DFT results

Crystal; Symmetry; Case; measured; Method; Remark; Result
cubic Ca₅Pd₆Ge₆; Im-3m, No. 229; -; volume 19.88 Å³/atom (293 K, diffraction); DFT-r2SCAN; -; cell volume per atom 19.9 Å3/atom
cubic PrTmF₆; Fm-3m, No. 225; -; -; DFT-PBE; 4f moments left out; net spin moment 0.00 μ_B/atom
cubic MnBr₂; Pn-3m, No. 224; -; MnBr2 (P-3m1): Curie-Weiss temperature -2 K (fit 70-180 K); r2SCAN+U+rVV10 fit to orders; -; "spin-wave bandwidth (total-energy mapping method) 14 meV; Weiss temperature θ from a fit to spin-configuration energies -148 K; spin-wave speed c from a spin model fitted to the energies of magnetic orderings 6.0 km/s"
Cu2GeSe3; I-4m2; -; -; PBEsol, harmonic; -; "lowest Γ-point optical phonon frequency (PBEsol, negative if imaginary) 39 cm⁻¹; highest zone-centre vibrational frequency in PBEsol neglecting LO–TO splitting 233 cm⁻¹; minimum phonon wavenumber over wave vectors that double the unit cell (DFT-PBEsol, negative when imaginary) 30 cm⁻¹; PBEsol highest phonon frequency ω_max 233 cm⁻¹"
PbGa2Br8; C2/m; -; -; DFT-HSE06; -; computed E_g^dir 4.21 eV
tetragonal Cs₂HgSiTe₄; I-42m, No. 121; -; -; DFT-HSE06; -; computed energy gap 1.65 eV
BaGa3Te4; R-3m; -; -; r2SCAN+rVV10; -; "theoretical density 4.88 g cm⁻³; energy above the lowest-energy combination of other phases 59 meV per atom; cohesive energy per atom 3.45 eV/atom"
Sc3Pt5; P63/mmc; -; -; DFT-PBE; -; formation enthalpy -0.78 eV/atom
tetragonal KOs₂O₆; P4/mmm, No. 123; -; KOs2O6 (Fd-3m): volume 14.25 Å³/atom (diffraction); DFT-r2SCAN; -; cell volume per atom 13.2 Å3/atom
orthorhombic Sm₃Ru; Pnma, No. 62; -; -; DFT-PBE; -; formation enthalpy -0.22 eV/atom
monoclinic Hf₄Ta₂O₁₃; C2, No. 5; -; -; DFT-HSE06; -; computed energy gap 4.87 eV
WIr2B3; R32; -; -; DFT-r2SCAN; -; bulk modulus 329 GPa
Li2InSb; Fm-3m; -; -; r2SCAN+rVV10; -; formation enthalpy -0.43 eV/atom
LiCaFeF6; P42/m; element: Li; -; DFT-r2SCAN; -; "mean binding energy of lithium in the compound 5.78 eV/atom; average voltage for full Li extraction 5.78 V; ΔV/V_0 on Li insertion (V_0 = volume of the Li-free host) 1.6 %; energy above competing phases after complete Li removal 27 meV per atom; theoretical specific energy as a cathode material for lithium batteries 715 Wh/kg"
hexagonal BaIn₂O₂S₂; P-6m2, No. 187; -; -; DFT-r2SCAN; -; cell volume per atom 25.4 Å3/atom
monoclinic Na₄PdSe₂S; C2/m, No. 12; -; -; optB86b-vdW; -; theoretical density 3.67 g cm⁻³
rhombohedral ordered Cs₀.₈K₀.₂Au; R-3m, No. 166; -; -; DFT-PBE; -; net spin moment 0.00 μ_B/atom
tetragonal K₃BF₆; I4/m, No. 87; -; -; r2SCAN0; -; cell volume per atom 13.5 Å3/atom
rhombohedral Li₄NiRh₃O₈; R-3m, No. 166; -; -; DFT-r2SCAN; -; "theoretical density 5.89 g cm⁻³; energy above the lowest-energy combination of other phases -1 meV per atom; cohesive energy per atom 4.59 eV/atom; density of states at the Fermi level 0.12 per eV per atom"
orthorhombic La₂NCl₃; Ibam, No. 72; -; -; r2SCANh; -; cell volume per atom 24.6 Å3/atom
matlockite-type LaOCl; -; -; density 5.41 g/cm³; DFT-r2SCAN; -; "theoretical density 5.36 g cm⁻³; energy above the lowest-energy combination of other phases -223 meV per atom; cohesive energy per atom 6.20 eV/atom"
orthorhombic CoWCl₅; C222₁, No. 20; -; -; r2SCAN+U+rVV10; -; "maximum local magnetic moment 2.62 Bohr magnetons; net magnetization 0.00 T; min(E_non-FM) − E_FM -161 meV per magnetic atom"
cubic UCo₂; Fd-3m, No. 227; -; -; DFT-r2SCAN; -; formation enthalpy -0.08 eV/atom
orthorhombic HfCrB₄; Pbam, No. 55; -; -; DFT-r2SCAN; the magnetic order is undecided; net spin moment 0.20 μ_B/atom
trigonal RbAgCrO₄; P31c, No. 159; -; -; DFT-r2SCAN; -; net spin moment 0.00 μ_B/atom
Li2PdSi2; R-3m; -; -; DFT-r2SCAN; -; net spin moment 0.00 μ_B/atom
tetragonal KGe₂I₅; I4/mcm, No. 140; -; -; DFT-HSE06; -; computed energy gap 1.74 eV
rhombohedral NiCoO₂; R-3m, No. 166; -; -; DFT-r2SCAN; -; "theoretical density 6.73 g cm⁻³; energy above the lowest-energy combination of other phases 63 meV per atom; cohesive energy per atom 4.89 eV/atom"
monoclinic NiMn(SeO₃)₂; P2₁/c, No. 14; -; -; r2SCAN+U; -; "maximum local magnetic moment 4.23 Bohr magnetons; net magnetization 0.00 T; min(E_non-FM) − E_FM -18 meV per magnetic atom"
Hf3Ta2Ir3; P63/mcm; -; -; DFT-PBE; -; cell volume per atom 18.4 Å3/atom
tetragonal BaLaRh₄P₄; P4/mmm, No. 123; -; -; DFT-r2SCAN; -; cell volume per atom 18.8 Å3/atom
triclinic P₄S₆I₂; P1, No. 1; -; -; r2SCAN+D4; -; computed energy gap 2.09 eV